Computed values

Q: What does PBE give for the (100) surface of tetragonal hafnia (d_slab = 7.0 Å)?
A: The theoretical Eg (direct) is 3.881 eV.
Measurements on bulk HfO2 (monoclinic, P21/c) find a smallest direct gap of 5.61 eV (powder, 300 K, diffuse reflectance).